Simulation summary

* CrNbS4 (space group Cmmm), -2.25% biaxial strain in the (001) plane, other dimensions held: DFT (LDA) near-Fermi-level density of states (DOS, window half-width ≈ 0.2 eV) 0.557 states/eV per atom, spin polarization near EF 13.91 %, largest atomic spin magnetic moment 1.935 μ_B
* BaLaFe2O6 (barium lanthanum iron oxide) (space group Fm-3m), under uniaxial strain of -3% in the [111] direction: WC near-Fermi-level density of states (DOS, window half-width ≈ 0.2 eV) 0.316 states/eV per atom, spin polarization near EF -43.33 %, largest atomic spin magnetic moment 2.838 μ_B
* ZnCNi3 (space group Pm-3m), ε_biax = +2% in the (001) plane: DFT-PBEsol near-Fermi-level density of states (DOS, window half-width ≈ 0.2 eV) 0.815 states/eV per atom, strain-induced change in total energy 10.62 meV/atom, mean biaxial stress (tension positive) 7.937 GPa
* CaCu5-type LaCo5 (space group P6/mmm), under uniaxial strain of -1% in the [1-100] direction: DFT-PBEsol near-Fermi-level density of states (DOS, window half-width ≈ 0.2 eV) 1.572 states/eV per atom, spin polarization near EF -79.61 %, largest atomic spin magnetic moment 1.446 μ_B, strain-induced change in total energy 0.310 meV/atom, stress along the uniaxial loading direction (positive for tension) -0.880 GPa [experiment: unstrained LaCo5 (P6/mmm): ordered moment 1.6 μB (for Co, 293 K, time-of-flight neutron powder diffraction)]
* L11 NiCu (space group R-3m): vdW-DF-C09 near-Fermi-level density of states (DOS, window half-width ≈ 0.2 eV) 0.866 states/eV per atom, average vF 3.460 10⁵ m/s
* YInZr2N4 (yttrium indium zirconium nitride) (space group Cmmm): DFT-PBEsol near-Fermi-level density of states (DOS, window half-width ≈ 0.2 eV) 0.234 states/eV per atom
* Mo-Ag compound MoAg (space group Cmmm), ε_biax = +1.6% in the (001) plane: TPSS near-Fermi-level density of states (DOS, window half-width ≈ 0.2 eV) 0.786 states/eV per atom, average vF 5.287 10⁵ m/s, strain-induced change in total energy 8.712 meV/atom, mean biaxial stress (tension positive) 5.271 GPa
* Sc2GaAl (space group Cmmm), +2.4% biaxial strain in the (100) plane: optB86b-vdW near-Fermi-level density of states (DOS, window half-width ≈ 0.2 eV) 0.698 states/eV per atom, average vF 3.015 10⁵ m/s
* Rh-Fe compound RhFe (space group Cmmm): WC near-Fermi-level density of states (DOS, window half-width ≈ 0.2 eV) 1.333 states/eV per atom, average vF 3.603 10⁵ m/s, spin polarization near EF -18.00 %, largest atomic spin magnetic moment 2.718 μ_B [experiment: RhFe (CsCl structure, Pm-3m): ordered moment 3 μB (for Fe, neutron scattering)]
* NbWSi4 (space group Amm2), +1.2% biaxial strain in the (010) plane: DFT-PBE near-Fermi-level density of states (DOS, window half-width ≈ 0.2 eV) 0.595 states/eV per atom, mean biaxial stress (tension positive) 3.320 GPa
* Ta6GeSi (space group Pm-3), +1% biaxial strain in the (001) plane: DFT (LDA) near-Fermi-level density of states (DOS, window half-width ≈ 0.2 eV) 1.080 states/eV per atom
* rock-salt LaSb (space group Fm-3m), ε_biax = +2% in the (001) plane: DFT-PBEsol (remark: doubtful) near-Fermi-level density of states (DOS, window half-width ≈ 0.2 eV) 0.144 states/eV per atom
* Heusler Ni2MgIn (space group Fm-3m): DFT (LDA) near-Fermi-level density of states (DOS, window half-width ≈ 0.2 eV) 0.570 states/eV per atom, average vF 6.020 10⁵ m/s
* HfZr2Ti2N5 (hafnium zirconium titanium nitride) (space group R-3m), under uniaxial strain of +1% in the [0001] direction: DFT-PBEsol near-Fermi-level density of states (DOS, window half-width ≈ 0.2 eV) 0.357 states/eV per atom, strain-induced change in total energy 1.104 meV/atom, stress along the uniaxial loading direction (positive for tension) 3.554 GPa
* Ir-Mn compound IrMn (space group P4/mmm): DFT-PBEsol (remark: not the ground state) near-Fermi-level density of states (DOS, window half-width ≈ 0.2 eV) 0.975 states/eV per atom, average vF 4.897 10⁵ m/s, spin polarization near EF 15.58 %, largest atomic spin magnetic moment 1.157 μ_B
* In-Sn compound InSn5 (space group F222), ε_biax = +2% in the (001) plane: DFT-PBE near-Fermi-level density of states (DOS, window half-width ≈ 0.2 eV) 0.527 states/eV per atom, strain-induced change in total energy 5.086 meV/atom, mean biaxial stress (tension positive) 1.386 GPa
* C15 CaAl2 (space group Fd-3m): DFT (r2SCAN) near-Fermi-level density of states (DOS, window half-width ≈ 0.2 eV) 0.430 states/eV per atom, Tm 1425 K [experiment: melting point 1352 K]
* HfVN2 (space group P4/mmm): DFT-PBE near-Fermi-level density of states (DOS, window half-width ≈ 0.2 eV) 0.686 states/eV per atom, average vF 3.940 10⁵ m/s
* Mg-Ag-Cd compound Mg2AgCd (space group Fm-3m), under uniaxial strain of +2% in the [111] direction: DFT (LDA) near-Fermi-level density of states (DOS, window half-width ≈ 0.2 eV) 0.264 states/eV per atom, average vF 12.93 10⁵ m/s, strain-induced change in total energy 2.991 meV/atom, stress along the uniaxial loading direction (positive for tension) 2.666 GPa
* Cu3ZnO4 (copper zinc oxide) (space group Pmm2): DFT (r2SCAN) near-Fermi-level density of states (DOS, window half-width ≈ 0.2 eV) 0.465 states/eV per atom
* Co3Pd (space group R-3m), -3% biaxial strain in the (0001) plane: LDA (VWN) near-Fermi-level density of states (DOS, window half-width ≈ 0.2 eV) 1.073 states/eV per atom, average vF 3.211 10⁵ m/s, spin polarization near EF -66.88 %, largest atomic spin magnetic moment 1.711 μ_B
* ordered ZnSe0.75S0.25 (space group Pm-3m): optB88-vdW near-Fermi-level density of states (DOS, window half-width ≈ 0.2 eV) 0.213 states/eV per atom, G_VRH 41.39 GPa, VRH-averaged elastic modulus E 105.0 GPa, elastic stiffness c11 135.2 GPa, elastic stiffness c12 45.54 GPa, elastic stiffness c44 39.23 GPa
* In2SbBi (space group P4mm), under uniaxial strain of +0.75% in the [100] direction: PBE+D3(BJ) near-Fermi-level density of states (DOS, window half-width ≈ 0.2 eV) 0.274 states/eV per atom, average vF 6.476 10⁵ m/s, strain-induced change in total energy 0.241 meV/atom, stress along the uniaxial loading direction (positive for tension) 0.404 GPa
* YInN2 (yttrium indium nitride) (space group P4/mmm): RPBE (remark: doubtful) near-Fermi-level density of states (DOS, window half-width ≈ 0.2 eV) 0.039 states/eV per atom